When PdCo$_{35}$Y$_{12}$B$_{24}$ in Cmmm is calculated with r²SCAN, the cell volume per atom is 10.8 Å^3/atom. When GdCa$_{4}$O$_{4}$N in I4/m is calculated with r²SCAN, the cell volume per atom is 14.2 Å^3/atom. When In$_{8}$RuNi$_{15}$Mg$_{8}$ in F$\bar{4}$3m is calculated with r²SCAN, the cell volume per atom is 14.4 Å^3/atom. When GaInPt$_{2}$ in P2$_{1}$/m is calculated with r²SCAN, the cell volume per atom is 18.3 Å^3/atom. We ran r2SCAN+rVV10 on Bi$_{3}$Ti$_{11}$Cs in P$\bar{3}$m1 and found that its cell volume per atom is 22.2 Å^3/atom. When CuHf3S6 in P31m is calculated with r²SCAN, the cell volume per atom is 20.7 Å^3/atom. When IrPt$_{3}$S$_{4}$ in Cmmm is calculated with r²SCAN, the cell volume per atom is 18.5 Å^3/atom. When Ir$_{8}$Hf$_{2}$CsSb$_{2}$ in P4/mmm is calculated with r²SCAN, the cell volume per atom is 20.1 Å^3/atom. We ran r2SCAN+rVV10 on AgC$_{4}$N$_{3}$ in Ima2 and found that its cell volume per atom is 14.8 Å^3/atom. We ran r2SCAN+rVV10 on TiS$_{2}$ in C2/m and found that its cell volume per atom is 20.7 Å^3/atom. Measurements on TiS2 (P-3m1) find a volume of 18.96 Å³/atom (diffraction). When Y5Si3H in P63/mcm is calculated with r²SCAN, the cell volume per atom is 21.6 Å^3/atom. When AlPt$_{5}$Fe$_{3}$ in C2 is calculated with r²SCAN, the cell volume per atom is 14.3 Å^3/atom.